First-principles data

MnP-type NiSi (uniaxial strain ∥ [100]: +1%) was studied in DFT (PBEsol), where its computed energy gap equals 0.00 eV. In the lab, unstrained NiSi (Pnma) shows a band gap of 0 eV (a metal, no gap).

Within r2SCAN meta-GGA, R-Nb2O5 (uniaxial strain ∥ [010]: +1%) is found to have a computed smallest direct gap of 3.368 eV. In the lab, unstrained Nb2O5 (orthorhombic, Pbam) shows a band gap of 3.5 eV.

Within HSE06 hybrid DFT, Ti2Cu3Ga (R-3m, no. 166) (with the lattice vectors of Sc2Cu3Ga) is found to have a magnetic moment per atom of 0.57 μ_B/atom.

Within r2SCAN meta-GGA, InGaAlAs3 (P3m1, no. 156) (uniaxial strain ∥ [0001]: +3%) is found to have a mean lateral strain ε_lat of -0.571 %.